Simulation summary

ordered Sn0.5Ge1.5SiN4 (Pm), under biaxial strain of +1.5% in the (001) plane, other dimensions fixed / DFT (LDA) / hole conductivity effective mass (directional harmonic mean) 1.596 m₀ / E_strained − E_unstrained 5.780 meV atom⁻¹ / average in-plane normal stress (+ tensile, − compressive) 5.129 GPa
Cr3 Si1 (Fm-3m) / DFT-PBE (remark: doubtful) / volume 11.8 Å3/atom [experiment: Cr3 Si1 (Pm-3n): volume = 11.81 Å³/atom (diffraction)]
SnGe4Te5 (R3m) / PW91 / computed bandgap energy 0.43 eV
ordered Hf0.5Zr0.25Ti0.25N (R3m), uniaxially strained by +1.5% along [11-20] / DFT-PBE / electronic DOS in a window of about ±0.2 eV centered on the Fermi energy 0.320 states/eV per atom